Q: What does DD-r²SCANH give for γ-Si3N4 (Fd-3m)?
A: The calculated band gap is 5.55 eV.
In experiments on Si3N4 (Fd-3m), the band gap is 4.8 eV (cubic spinel, powder, soft X-ray absorption and emission spectroscopy).

Task: estimate the r²SCAN+U result for Y2Mn6O9 (C2/m).
Answer: volume per atom 12.7 A^3/atom